Within HSE, SiO2 in #155 (pressure: 20 GPa) is found to have a theoretical smallest direct gap of 6.937 eV. Experiment gives SiO2 (P42/mnm) at ambient pressure an optical gap of 8.75 eV (single crystal, 290 K, optical absorption threshold).
Within GFN1-xTB (tight binding), 2H-GaP ((11-20) plane strained biaxially by -1.5%) is found to have a volume of 22.1 Å³ per atom. As measured, unstrained GaP (F-43m) has a volume of 20.24 Å³/atom (diffraction).